Computed values

D019 trititanium aluminide, -0.75% biaxial strain parallel to (0001) by EAM (force field) → frequency of the lowest Γ-point optical mode (negative values denote imaginary frequencies) 136.6 1/cm
strontium zirconium titanium oxide (Sr2ZrTiO6) (P4/mmm) by MACE-MPA-0 (machine-learned potential) → frequency of the lowest Γ-point optical mode (negative values denote imaginary frequencies) -262.8 1/cm
europium silver copper arsenide (Eu2AgCuAs2) (P-6m2) by MACE-MPA-0 (machine-learned potential) → frequency of the lowest Γ-point optical mode (negative values denote imaginary frequencies) 51.06 1/cm
TiSiC2 (R3m) by GGA-PBE → frequency of the lowest Γ-point optical mode (negative values denote imaginary frequencies) -66.54 1/cm
RuAsP (Pmn21) by PET-MAD-S 1.6+D3(BJ) (machine-learned potential) → frequency of the lowest Γ-point optical mode (negative values denote imaginary frequencies) 128.2 1/cm
intermetallic TaW (Cmme) by MACE-MPA-0 (machine-learned potential) → frequency of the lowest Γ-point optical mode (negative values denote imaginary frequencies) 78.32 1/cm
lanthanum yttrium oxide (P3m1), -1.2% biaxial strain parallel to (11-20) by GGA-PBE → frequency of the lowest Γ-point optical mode (negative values denote imaginary frequencies) 115.5 1/cm, ⟨ε∞⟩ 4.628, polarization-averaged long-wavelength refractive index 2.151
intermetallic MgZr (R-3m) by r²SCAN → frequency of the lowest Γ-point optical mode (negative values denote imaginary frequencies) 111.7 1/cm
AlSc4BN6 (P3m1) by PET-MAD-S 1.6 (machine-learned potential) → frequency of the lowest Γ-point optical mode (negative values denote imaginary frequencies) -287.7 1/cm
magnesium zinc oxide (Mg3ZnO4) (Pm-3m), sheared by +0.75% between the [001] and [110] axes by GGA-PBEsol → frequency of the lowest Γ-point optical mode (negative values denote imaginary frequencies) 181.5 1/cm, ⟨ε∞⟩ 3.713, polarization-averaged long-wavelength refractive index 1.927
La2CoHfO6 (P4/mmm) by MACE-MPA-0 (machine-learned potential) → frequency of the lowest Γ-point optical mode (negative values denote imaginary frequencies) -111.4 1/cm
cubic BaTiO3 (Pm-3m), -1% biaxial strain in the (001) plane by GGA-PBE → frequency of the lowest Γ-point optical mode (negative values denote imaginary frequencies) -265.5 1/cm
GeSi5 (Imm2), under 4 GPa by GGA-PBEsol → frequency of the lowest Γ-point optical mode (negative values denote imaginary frequencies) 105.5 1/cm
magnesium copper oxide (Mg6CuO7) (R-3m) by MACE-MPA-0 (machine-learned potential) → frequency of the lowest Γ-point optical mode (negative values denote imaginary frequencies) -70.80 1/cm
niobium tantalum carbide (NbTa5C6) (P-3m1) by PET-OMAD-S (machine-learned potential) → frequency of the lowest Γ-point optical mode (negative values denote imaginary frequencies) 68.38 1/cm
tellurium-I, -0.75% [11-20] uniaxial strain by LDA → frequency of the lowest Γ-point optical mode (negative values denote imaginary frequencies) 78.60 1/cm
Zr2InTe3 (P-3m1) by PET-OMat-S (machine-learned potential) → frequency of the lowest Γ-point optical mode (negative values denote imaginary frequencies) 44.53 1/cm
hcp Ru (P63/mmc), at 6 GPa by GFN1-xTB (tight binding) → frequency of the lowest Γ-point optical mode (negative values denote imaginary frequencies) 167.4 1/cm
Al2AsP (P3m1), +1.5% biaxial strain in the (10-10) plane by PBE+D3 → frequency of the lowest Γ-point optical mode (negative values denote imaginary frequencies) 90.07 1/cm
strontium zirconium vanadium oxide (Sr2ZrVO6) (P4/mmm) by PET-OMat-S (machine-learned potential) → frequency of the lowest Γ-point optical mode (negative values denote imaginary frequencies) -85.33 1/cm
hafnium zirconium selenide (Hf3Zr2Se10) (P-3m1), +1% biaxial strain parallel to (0001) by PBE+D3(BJ) → frequency of the lowest Γ-point optical mode (negative values denote imaginary frequencies) 14.15 1/cm
intermetallic AgCoAl (R3m) by SevenNet-l3i5 (machine-learned potential) → frequency of the lowest Γ-point optical mode (negative values denote imaginary frequencies) 73.52 1/cm
In4NSb3 (P-4m2) by GGA-PBEsol → frequency of the lowest Γ-point optical mode (negative values denote imaginary frequencies) 23.79 1/cm
tin germanide (SnGe3) (P-3m1), +1.5% biaxial strain parallel to (0001) by GFN1-xTB (tight binding) → frequency of the lowest Γ-point optical mode (negative values denote imaginary frequencies) 31.23 1/cm
Al2GaAsSb2 (Imm2), under 3 GPa by PET-OMat-S (machine-learned potential) → frequency of the lowest Γ-point optical mode (negative values denote imaginary frequencies) 58.23 1/cm
intermetallic Ni2CuIn3 (Cmmm) by PET-OMat-S (machine-learned potential) → frequency of the lowest Γ-point optical mode (negative values denote imaginary frequencies) 58.38 1/cm
CuAu-I-type Ga2AsSb, (001) biaxial strain, ε∥ = +2.4%, ε⊥ = 0 by GGA-PBEsol → frequency of the lowest Γ-point optical mode (negative values denote imaginary frequencies) 63.09 1/cm
silver thallium iodide (AgTlI2) (I4/mcm), (001) biaxial strain, ε∥ = +1%, ε⊥ = 0 by GGA-PBEsol → frequency of the lowest Γ-point optical mode (negative values denote imaginary frequencies) 16.71 1/cm
molybdenum tungsten telluride (MoWTe4), freestanding sheet, both in-plane lattice constants changed by +0.75% by PET-MAD-S 1.6 (machine-learned potential) → frequency of the lowest Γ-point optical mode (negative values denote imaginary frequencies) 66.29 1/cm
calcium titanium manganese oxide (Ca2TiMnO6) (P4/mmm) by PET-OMat-S (machine-learned potential) (remark: not the ground state) → frequency of the lowest Γ-point optical mode (negative values denote imaginary frequencies) -91.27 1/cm
silica (P4_12_12), under 4 GPa by GGA-PBEsol → frequency of the lowest Γ-point optical mode (negative values denote imaginary frequencies) 79.86 1/cm, ⟨ε∞⟩ 2.562; vs experiment: SiO2 (P43212) at ambient pressure: electronic permittivity = 2.211 (in the basal plane)
SiTi (Fm-3m), -1% biaxial strain in the (001) plane by LDA → frequency of the lowest Γ-point optical mode (negative values denote imaginary frequencies) 414.3 1/cm